Simulation summary

1. Al2O3 in R-3, neutral H interstitial, 70-atom cell: PBEsol theoretical maximum gap around the Fermi energy 5.689 eV, theoretical E_gap (HOMO-LUMO) 0.000 eV; vs experiment: undoped Al2O3 (phase not stated): band gap 8.8 eV (approximate)
2. NiSi, thin (001)-oriented layer, ca. 11 Å thick, outermost nickel exchanged for titanium: PBEsol electron work function 3.89 eV
3. GeHfO4 in F-43m, Ga_Hf defect, 1 of 4 replaced: PBEsol a 8.183 Å, ⟨d_NN⟩ (dopant site, 4-fold coordination) 1.831 Å, relative change in volume per atom -9.707 %
4. Nb4V2C3 in C2/m: MACE-MPA-0 (machine-learned potential) lowest zone-center optical phonon frequency (negative if imaginary) 131.5 1/cm
5. rutile VO2(001) in P4_2/mnm, 7.1 Å thick: PBE electron work function 4.83 eV; vs experiment: VO2 (P21/c): work function 4.81 eV
6. Ga3SeS2 in C2/m: PBE+D3(BJ) average spacing between adjacent layers 7.796 Å
7. TaVN2(11-20) in P-6m2, 5.7 Å thick: PBEsol theoretical bandgap energy 0.00 eV
8. SiGe in Pm, neutral H_i defect, 32-atom supercell, Ge-rich conditions: PW91 (remark: doubtful: it includes the strain energy of another functional's geometry) E_form 1.45 eV
9. SnSi2Ge3C6 in Cm: r2SCAN mean atomic volume 12.0 Å^3/atom
10. SiC(100) in Pmma, 9.0 Å thick: PBEsol+D3 (remark: doubtful: it includes the strain energy of another functional's geometry) surface energy σ 1.94 J/m^2; vs experiment: SiC (hexagonal, P63mc): mean surface energy 3 J/m²
11. LaZn3Pt2 in P6/mmm: PBE density of electronic states g(E) within roughly 0.4 eV on either side of the Fermi level 0.468 states/eV per atom
12. Ti3VO8 in Cmmm: LDA maximum site-projected spin moment 0.888 Bohr magnetons
13. cuprite (Cu2O): LDA theoretical maximum gap around the Fermi energy 0.481 eV, theoretical E_gap (HOMO-LUMO) 0.481 eV; vs experiment: band gap 2.2 eV (cuprite)
14. bcc Fe: EAM (force field) mean atomic volume 11.8 Å^3/atom; vs experiment: volume 11.78 Å³/atom (298 K, diffraction)
15. W4Mo in R-3m, (0001) surface, 4.6 Å film: PBE (remark: doubtful) density of electronic states g(E) within roughly 0.2 eV on either side of the Fermi level 0.714 states/eV per atom
16. In2AlGaO6 in R3: MACE-MPA-0 (machine-learned potential) (remark: doubtful: the cell and its end members may not have kept one structure) E_mix (ref. InAlO3 and InGaO3, both R32) -1.652 meV atom⁻¹
17. SnSe2 in I-42d, P_Se defect, 1 of 20 replaced: PBE a 6.215 Å, c lattice constant 10.56 Å, ⟨d_NN⟩ (dopant site, 2-fold coordination) 2.549 Å, relative change in volume per atom -1.782 %
18. Ta2NbC3(10-10) in P-3m1, 5.4 Å thick: PBE electron work function 4.35 eV
19. W3Ge2Si4 in C2/m: MACE-MPA-0 (machine-learned potential) E_form -0.21 eV per atom
20. Mo6SbS8 in R-3: GFN1-xTB (tight binding) density of electronic states g(E) within roughly 0.4 eV on either side of the Fermi level 0.612 states/eV per atom
21. HfTiN2 in P-3m1, (10-10) surface, 5.3 Å film: LDA electron work function 4.24 eV
22. Co2RhAl3 in P-3m1: SevenNet-0 (machine-learned potential) E_form -0.77 eV per atom
23. SnHf2GeO8 in P2: r2SCAN E_mix (ref. SnGe3O8 and SnHf3O8, both P2) 17.67 meV atom⁻¹
24. LaOI in P4/nmm: PBE+D3(BJ) a 4.138 Å, c lattice constant 8.985 Å, ρ_calc 6.082 g/cm³, average distance from each atom to its closest neighbor 2.747 Å, average distance between La and its 4 nearest neighbours 2.388 Å; vs experiment: a = 4.14, c = 9.14 Å (PbFCl type)
25. Ni2Ge in Pnma: PBE a 5.148 Å, lattice parameter b 3.833 Å, c lattice constant 7.283 Å, ρ_calc 8.782 g/cm³, average distance from each atom to its closest neighbor 2.391 Å, shortest interatomic contact 2.375 Å
26. Pb2ZrTiO6 in Pmm2: PBE a 4.022 Å, lattice parameter b 7.965 Å, c lattice constant 4.501 Å
27. RhPtAl2(110) in P4/mmm, 8.8 Å thick: LDA surface energy σ 1.58 J/m^2
28. Ga2O3(11-20) in R-3, 5.1 Å thick: PBE surface energy σ 0.96 J/m^2
29. InGaPAs in P3m1: HSEsol theoretical E_g^dir 0.585 eV
30. YAlO3(11-20) in R-3c, 10.6 Å thick: HSE06@PBE theoretical bandgap energy 5.61 eV
31. TiBiRu2O6 in R3: r2SCAN (remark: doubtful: the cell and its end members may not have kept one structure) E_mix (ref. BiRuO3 and TiRuO3, both R3c) 82.83 meV atom⁻¹
32. In5N2P3(100) in Imm2, 3.9 Å thick: PBEsol valence band maximum below the vacuum level 5.47 eV